At the MACE-MPA-0 (machine-learned potential) level, cesium sodium iron chloride double perovskite (space group Fm-3m) shows a volume of 29.0 Å³/atom. In the lab, it shows a volume of 27.64 Å³/atom (300 K, diffraction).

According to EAM (force field), Mo4Pt3Cu (space group Cmm2) has a volume of 15.5 Å³/atom.

According to CHGNet 0.3.0 (machine-learned potential), Sr2PdCu (space group R3m) (-2% biaxial strain in the (11-20) plane) has a volume of 31.2 Å³/atom.

At the SevenNet-l3i5+D3(BJ) (machine-learned potential) level, Zn2Al2Se5 (space group P-3m1) shows a volume of 22.2 Å³/atom.

According to MS0, LaCuTe2 (space group Pmma) has a volume of 33.1 Å³/atom.

According to HSE12s, ZnHg3Se4 (space group Amm2) has a volume of 27.7 Å³/atom.

At the DFT (r2SCAN) level, Zn2ScPd2 (space group C2/m) shows a volume of 15.8 Å³/atom.

According to r2SCAN+D3(BJ), CaAg2SiSe4 (space group I222) has a volume of 23.7 Å³/atom.

At the DFT-LDA level, rock-salt indium(III) nitride (space group Fm-3m) ((110) biaxial strain, ε = -1.6%) shows a volume of 11.9 Å³/atom. In the lab, unstrained InN (P63mc) shows a volume of 15.39 Å³/atom (diffraction).

At the DFT (r2SCAN) level, Ir2Co4AlGa5 (space group I4/mmm) shows a volume of 12.4 Å³/atom.

At the DFT (r2SCAN) level, Li2InGaS3Se (space group P1) shows a volume of 22.2 Å³/atom.

At the r2SCAN+SOC level, HfV3Ga2C2 (space group P3m1) shows a volume of 12.8 Å³/atom.

According to rigid-ion Morse (force field), SrZnO2 (strontium zincate) (space group Pnma) has a volume of 13.9 Å³/atom. When it is measured, the volume is 13.90 Å³/atom (diffraction).

At the mBEEF level, LiMgTlF4 (space group I4mm) shows a volume of 15.7 Å³/atom.

According to DFT (PBEsol), C38-type manganese aluminum germanide (under an applied pressure of 10 GPa) has a volume of 13.5 Å³/atom. Experiment gives MnAlGe (P4/nmm) at ambient pressure a volume of 15.15 Å³/atom (diffraction).

At the DFT (PBEsol) level, TiCrSi3C5 (space group P3m1) shows a volume of 11.0 Å³/atom.

According to DFT (r2SCAN), K2PtS2 (space group Cmc2_1) (under an applied pressure of 2 GPa) has a volume of 23.7 Å³/atom. As measured, K2PtS2 (Immm) at ambient pressure has a volume of 23.82 Å³/atom (diffraction).

According to PET-MAD-S 1.6 (machine-learned potential), W2Mo2GeSi7 (space group P4mm) has a volume of 13.5 Å³/atom.

According to r2SCAN+rVV10, NbS2 (niobium disulphide) (space group R-3m) (under an applied pressure of 0.5 GPa) has a volume of 19.9 Å³/atom.

According to DFT (r2SCAN), CaSnS3 (space group Pnma) has a volume of 22.4 Å³/atom.

At the BEEF-vdW level, MoVS2Se2 (space group P3m1) shows a volume of 20.7 Å³/atom.

At the hybrid DFT (HSE06) level, Mg3HgZn2Te6 (space group P3m1) shows a volume of 32.4 Å³/atom.

At the DFT (r2SCAN) level, RbInO2 (space group R-3m) shows a volume of 15.6 Å³/atom.

According to DFT (r2SCAN), Rh2AgGe (space group P4/mmm) has a volume of 14.6 Å³/atom.